Crystal; Space group; Case; Theory; Result; observed
orthorhombic AlGaTi2; Pmmm; -; DFT-PBE; "density of states within about 0.4 eV of the Fermi energy 0.829 states/eV per atom; Hill shear modulus 70.06 GPa; aggregate Young's modulus Y (VRH) 175.3 GPa"; -
WNbS2Se2; -; neutral Va_W defect in a sheet, 36-atom cell, μi = μi(pure element); DFT-PBEsol; formation energy E_f 5.12 eV; -
Au (gold); -; -; DFT (LDA); "density of states within about 0.2 eV of the Fermi energy 0.299 states/eV per atom; Fermi-surface average of vF 13.03 10⁵ m/s"; -
cubic C (carbon); Fd-3m; -; DFT-PBEsol; volume 5.6 Å³ per atom; volume 5.67 Å³/atom (diffraction)
tetragonal Cu2Co; I4/mmm; (110) face, 5.2 Å thick film; revPBE; total magnetic moment per atom 0.59 μ_B/atom; -
zincblende tin monocarbide; F-43m; (110) face, d_slab = 9.0 Å, hydrogen termination; DFT (LDA); electron affinity 2.91 eV; -
WMoSe2Te2; P-6m2; neutral W-on-Mo antisite, 24-atom cell; rVV10; "average outward movement of the atoms coordinating the defect site 0.004 Å; maximum displacement of a host atom from its unrelaxed position 0.004 Å"; -
α-zirconium monosilicide; Pnma; neutral Va_Zr defect, 32-site supercell; LAK; density of states within about 0.4 eV of the Fermi energy 0.368 states/eV per atom; -
GaNbO4; C2/m; (001) surface, 18.9 Å film; optB88-vdW; E_vac − E_VBM 7.25 eV; -
beta-gallium sesquioxide; C2/m; N_O defect (site 1 of 3), substitution level 1/18; r2SCAN+D3(BJ); "net spin magnetisation per cell 1 Bohr magnetons; highest spin magnetic moment among all atomic sites 0.646 Bohr magnetons"; -
rhombohedral NaLiPNbS6; R3; -; GW (G₀W₀@PBE); calculated band gap Eg 1.67 eV; -
monoclinic Pt2TiS2Se4; Cm; sheet, 2-layer slab; PBE+D3(BJ); cleaving energy 0.57 J m-2; -